[DFT-PBEsol] PdNiSi [P6̄2m], +3% uniaxial strain parallel to [0001]: mean atomic volume = 12.4 A^3/atom
[DFT-PBEsol] CoPtSi₂ [P2₁], ε_biax = +2.25% in the (010) plane: mean atomic volume = 12.7 A^3/atom
[DFT-PBEsol] HfMoC [P3m1]: mean atomic volume = 13.8 A^3/atom
[DFT (LDA)] Ba₂ZrHfO₆ [P4/mmm]: mean atomic volume = 14.1 A^3/atom
[DFT-r2SCAN] bcc Fe [Im-3m]: mean atomic volume = 11.7 A^3/atom; vs experimental value: volume = 11.78 Å³/atom (298 K, diffraction)
[MACE-MPA-0 (machine-learned potential)] Mg₆SnZnSe₈ [C2/m], ε_biax = -3% in the (001) plane: mean atomic volume = 20.8 A^3/atom
[PET-OMAD-S+D3(BJ) (machine-learned potential)] double perovskite Ba₂ScTaO₆ [Fm3̄m]: mean atomic volume = 13.5 A^3/atom
[DFT-PBE] Li₂PbTeO₆ [R3]: mean atomic volume = 11.4 A^3/atom